Simulation summary

Zr3GeO8 [P2/m, #10]; rigid-ion Morse (force field); bulk modulus B 267 GPa
Cr2FeO4 [Fd-3m, #227], -1% biaxial strain in the (001) plane; MACE-MPA-0 (machine-learned potential); strain energy 1.291 meV/atom; ⟨σ_∥⟩ (tension positive) -1.855 GPa
24R-SiC [R3m, #160], -1% biaxial strain in the (0001) plane; DFT (PBEsol); average volume per atom 10 Å³/atom [expt.: unstrained SiC (24-layer polytype, R3m): volume 10.37 Å³/atom (diffraction)]
Sn3BaO4, 2D sheet, on the lattice of PbSn3O4; DFT (PBEsol) (remark: doubtful); conduction band minimum below the vacuum level 1.2 eV